Calculated properties

crystal  symmetry  system  theory  result  experimental value
rutile TiO2  P42/mnm  -  DFT (PBEsol)  cell length a 4.594 angstrom; cell parameter along the c axis 2.940 angstrom; theoretical density 4.274 g/cm^3; average distance from each atom to its closest neighbor 1.943 angstrom; shortest center-to-vertex distance in the Ti coordination polyhedron 1.943 angstrom; maximum distance from Ti to its first-shell neighbors 1.978 angstrom  a = 4.593 Å (rutile), density = 4.23 g/cm³ (rutile, from specific gravity)
Ga5PAs4  R3m, #160  (0001) biaxial strain, ε = +1.5%  DFT-LDA  calculated VBM–CBM gap 0.29 eV  unstrained Ga5PAs4 (alloy, F-43m): band gap = 1.62 eV (300 K)